DFT (PBE) run on Fe (I4/mmm) finished: volume = 10.9 Å³ per atom [measured: Fe (Im-3m): volume 11.64 Å³/atom (10 K, diffraction)]
DFT (PBE) run on Hf₂TiMoSi₄ (Pm), biaxially strained by -2% in the (001) plane finished: density of states within about 0.2 eV of the Fermi level = 0.505 states/eV per atom, energy relative to the unstrained cell = 10.74 meV/atom, mean in-plane stress, positive in tension = -5.395 GPa
SevenNet-0 (machine-learned potential) run on SrMgDySbO6 (F-43m) finished: lowest optical phonon at the zone centre (negative if imaginary) = -231.5 cm⁻¹
hybrid DFT (HSE06) run on CuScO₂ (R3m) finished: calculated band gap = 1.25 eV [measured: CuScO2 (3-layer polytype, R-3m): optical gap 3.88 eV (powder, UV-vis absorption spectra)]
SevenNet-l3i5 (machine-learned potential) run on YCd₄BiO₄ (P4/mmm) finished: elastic constant C44 = 13.89 GPa, Poisson's ratio (Hill average) = 0.378, longitudinal speed of sound in a polycrystal = 3.616 km/s, transverse speed of sound in a polycrystal = 1.602 km/s, elastic Debye temperature = 200.5 K
HSE06@PBE run on BaPt₂S₃ (P4₁2₁2), biaxially strained by +0.8% in the (001) plane finished: calculated band gap = 1.97 eV
DFT (PBE) run on Ge₄SSe₃ (P1̄) (remark: doubtful: it includes the strain energy of another functional's geometry) finished: energy relative to the Pm order = -0.783 meV/atom
DFT (PBEsol) run on Zr₂W₃N₅ (R3̄m) finished: volume = 10.7 Å³ per atom